First-principles data

[r²SCAN+U] BaMnO2 (#14): largest atomic moment = 3.87 μB, magnetisation = 0.00 T, lead of parallel spins over the best other order = -144 meV per magnetic atom
[r²SCAN+rVV10] Mn2Sb3O10 (#12): density = 6.08 g/cm³, energy above competing phases = 78 meV/atom, cohesive energy = 4.64 eV/atom
[r²SCAN+U] CsCrO2 (#43): energy of formation = -1.84 eV per atom
[r²SCAN] Sc2Ti2Mn3Fe5 (P-6m2): largest atomic moment = 2.95 μB, magnetisation = 0.69 T, size of the spin polarisation at Fermi level = 9 %
[r²SCAN+rVV10, harmonic] K3Nb3V2O14 (#164): lowest optical phonon at Γ (negative if imaginary) by r2SCAN = -115 cm⁻¹, highest phonon at Γ without the LO shift by r2SCAN = 1026 cm⁻¹, lowest phonon among the waves that double the cell (negative if imaginary) by r2SCAN = -114 cm⁻¹, most imaginary phonon (negative, or 0 if there is none) by r2SCAN = -115 cm⁻¹, top of the phonon spectrum by r2SCAN = 1048 cm⁻¹
[r²SCAN] ordered Ba0.5Sr0.5Fe2O4 (#157): density = 4.65 g/cm³, energy above competing phases = -31 meV/atom, cohesive energy = 5.41 eV/atom
[HSE] BaCaNH (#129): calculated band gap = 2.35 eV
[r²SCAN] KGaO2 (#19): volume = 15.0 Å³ per atom [measured: KGaO2 (Pbca): volume 15.07 Å³/atom (diffraction)]
[r²SCAN+rVV10] Cr(NH2)2 (#15): energy of formation = -0.36 eV per atom
[r²SCAN] Li2ZnO2 (#60): net moment = 0.00 μB per atom
[r²SCANh] Ba2SnPoO6 (I4/m): calculated least direct gap = 3.83 eV, density = 7.53 g/cm³, energy above competing phases = 6 meV/atom
[r²SCAN] LaFeO4 (I41/amd): energy of formation = -2.28 eV per atom
[r²SCAN+U] LiVMoCl6 (#149): volume = 23.6 Å³ per atom
[r²SCAN+U fit to orders] Cs4NiO5 (#2), transition: Curie: Curie-Weiss temperature by the fit to orders = 13 K
[r²SCAN] Ba2FeRhO6 (#166): largest atomic moment = 3.76 μB, magnetisation = 0.44 T, size of the spin polarisation at Fermi level = 100 %, lead of parallel spins over the best other order = 26 meV per magnetic atom
[r²SCAN+rVV10] Na2MnTeO6 (#163): net moment = 0.00 μB per atom
[r²SCAN] Ca2Ir2PtSi (#12): volume = 17.4 Å³ per atom
[r²SCAN+U] Sr4FeO5 (#11): density = 4.92 g/cm³, energy above competing phases = 43 meV/atom
[r²SCAN+rVV10] MgScReO6 (#2): shear modulus = 40 GPa, Young's modulus = 99 GPa
[r²SCAN+U] MoBO3 (#167): volume = 10.2 Å³ per atom
[r²SCAN+rVV10] ZrOTe (P213): density = 7.02 g/cm³, energy above competing phases = 204 meV/atom, cohesive energy = 6.00 eV/atom
[r²SCAN+rVV10] GaAlTe2 (Cm): volume = 31.0 Å³ per atom
[GGA-PBE] UPt3Be2 (#191): largest atomic moment = 2.33 μB, magnetisation = 0.00 T, size of the spin polarisation at Fermi level = 0.0 %, lead of parallel spins over the best other order = -6 meV per magnetic atom
[GGA-PBE] LiWN2 (#194): density = 9.31 g/cm³, cohesive energy = 5.71 eV/atom, states at Fermi level = 0.69 per eV per atom
[GGA-PBE] TiMnBe (#63): net moment = 0.00 μB per atom
[r²SCAN] Hf6OsSb2 (#189): volume = 21.1 Å³ per atom
[r²SCAN] Ca2TiS4 (Cmmm): net moment = 0.00 μB per atom
[r²SCAN+rVV10] CsMgMn3As3 (#28): density = 4.72 g/cm³, energy above competing phases = 15 meV/atom, cohesive energy = 3.40 eV/atom
[HSEsol] RbSbS3 (#4): net moment = 0.00 μB per atom
[r²SCAN+rVV10] Cs2PbSn (C2/c): volume = 48.0 Å³ per atom
[r²SCAN+rVV10] ordered CaMnSb0.5As1.5 (#31): volume = 22.0 Å³ per atom
[rev-vdW-DF2] ErHCl (#166) (remark: 4f moments left out): net moment = 0.00 μB per atom